Within DFT-HSE06, LaYCN₂O₂ (P3m1, trigonal) (at a pressure of 5 GPa) is found to have a lattice constant a of 3.799 Å, a lattice constant c of 8.190 Å, a density of 4.864 g/cm³, a mean distance to the nearest neighbour of 1.813 Å, a shortest distance from N to its first shell of neighbours of 1.218 Å and a longest distance from N to its first shell of neighbours of 1.221 Å.
Within DFT (LDA), Zr₂CuGe (P4/mmm, tetragonal) (cell parameters taken from Ti₂CuGe) (remark: doubtful) is found to have a mean Fermi velocity of 3.607 10⁵ m/s.
ZnSe was studied in HSE12s, where its calculated band gap equals 2.63 eV. Experiment gives it a band gap of 2.67 eV (cubic, 300 K).
Within DFT-HSE06, HfZr2PtS8 (C2/m) is found to have a formation energy of -1.35 eV/atom.
Within HSE06+D3(BJ), TlSiS₃ (P3̄1m, trigonal) (under biaxial strain of +0.5% in the (0001) plane) is found to have a calculated band gap of 0.96 eV.
Within SG4, NiAs-type BaO (P63/mmc) (-1.2% uniaxial strain along [1-100]) (remark: without LO-TO splitting) is found to have a highest zone-center phonon frequency of 426 cm-1. When unstrained BaO (Fm-3m) is measured, the highest zone-centre phonon is 146 cm⁻¹ (infrared TO mode).
Within r2SCAN+rVV10, TiVNi₆ (Cmmm, orthorhombic) is found to have a formation energy of -0.32 eV/atom.
Within DFT-PBEsol, Ga₃AlN₄ (R3m, rhombohedral) (uniaxial [112̄0] strain of +1.6%) is found to have an energy relative to the unstrained cell of 2.469 meV/atom and a uniaxial stress, positive in tension of 4.402 GPa.